Calculated properties

magnesium indate (MgIn2O4) in P4122 was studied in DFT (r2SCAN) (remark: without LO-TO splitting), where its ω_max(Γ) equals 667 cm^-1.

Within DFT (r2SCAN), B2CaO8Si2 in P-1 (remark: without LO-TO splitting) is found to have an ω_max(Γ) of 1226 cm^-1. Measurements on B2CaO8Si2 (Pnma) find a highest zone-centre phonon of 1175 cm⁻¹ (Raman).

Within r2SCAN+U, Fe4La3O12Sm in Pm (remark: without LO-TO splitting) is found to have an ω_max(Γ) of 663 cm^-1.

Within DFT (r2SCAN), scandium carbodiimide (Sc2(CN2)3) in R-3c (remark: without LO-TO splitting) is found to have an ω_max(Γ) of 2275 cm^-1.

Hf7O16Si in P1 was studied in DFT (r2SCAN) (remark: without LO-TO splitting), where its ω_max(Γ) equals 824 cm^-1.

BaCa(O2)2 in P-1 was studied in DFT (r2SCAN) (remark: without LO-TO splitting), where its ω_max(Γ) equals 919 cm^-1.

Within DFT (r2SCAN), Bi6MoO12 in R-3 (remark: without LO-TO splitting) is found to have an ω_max(Γ) of 771 cm^-1.

Within r2SCAN+U, neodymium chromate(V) (NdCrO4) in I41/amd (remark: without LO-TO splitting) is found to have an ω_max(Γ) of 884 cm^-1.

Within DFT (r2SCAN), lanthanum orthoniobate (LaNbO4) in I41/a (remark: without LO-TO splitting) is found to have an ω_max(Γ) of 807 cm^-1. In the lab, LaNbO4 (C2/c) shows a highest zone-centre phonon of 803 cm⁻¹ (at room temperature, by Raman spectroscopy, on a polycrystal).

BiO9Ta3 in P21/m was studied in DFT (r2SCAN) (remark: without LO-TO splitting), where its ω_max(Γ) equals 961 cm^-1.

Within DFT (r2SCAN), HfO6Ti2 in C2/m (remark: without LO-TO splitting) is found to have an ω_max(Γ) of 809 cm^-1.

ordered Hf0.75Ti0.25O2 in P-1 was studied in DFT (r2SCAN) (remark: without LO-TO splitting), where its ω_max(Γ) equals 784 cm^-1.

bismuth scandium oxide (BiScO3) in R3c was studied in DFT (r2SCAN) (remark: without LO-TO splitting), where its ω_max(Γ) equals 668 cm^-1.

Within DFT (r2SCAN), rock-salt ZnO in Fm-3m (remark: without LO-TO splitting) is found to have an ω_max(Γ) of 240 cm^-1. In the lab, ZnO (P63mc) shows a highest zone-centre phonon of 551.7 cm⁻¹ (single crystal, 10 K, inelastic neutron scattering).

BiO4Sm in C2/c was studied in DFT (r2SCAN) (remark: without LO-TO splitting), where its ω_max(Γ) equals 637 cm^-1.

Ag2GeS3 in Cmc21 was studied in DFT (r2SCAN) (remark: without LO-TO splitting), where its ω_max(Γ) equals 415 cm^-1.

Within r2SCAN+U, Ca3V2O7 in Cmc21 (remark: without LO-TO splitting) is found to have an ω_max(Γ) of 746 cm^-1.

lead diphosphate (Pb2P2O7) in P-1 was studied in hybrid DFT (HSE06) (remark: without LO-TO splitting), where its ω_max(Γ) equals 1144 cm^-1.

wakefieldite (yttrium vanadate) was studied in DFT (r2SCAN) (remark: without LO-TO splitting), where its ω_max(Γ) equals 914 cm^-1. Experiment gives it a highest zone-centre phonon of 891.1 cm⁻¹ (Raman).

Within PBE0, Ba3F32La8Sr in P1 (remark: without LO-TO splitting) is found to have an ω_max(Γ) of 436 cm^-1.

bismuth orthotantalate (BiTaO4) in P-1 was studied in DFT (r2SCAN) (remark: without LO-TO splitting), where its ω_max(Γ) equals 910 cm^-1.

hafnium germanate (HfGeO4) in I41/amd was studied in hybrid DFT (HSE06) (remark: without LO-TO splitting), where its ω_max(Γ) equals 930 cm^-1.

distorted infinite-layer CaFeO2 was studied in DFT (r2SCAN) (remark: without LO-TO splitting), where its ω_max(Γ) equals 645 cm^-1.

Within r2SCAN+U, scheelite strontium tungsten oxide in I41/a (remark: without LO-TO splitting) is found to have an ω_max(Γ) of 932 cm^-1. As measured, SrWO4 (I41/a) has a highest zone-centre phonon of 921 cm⁻¹ (room-temperature Raman scattering).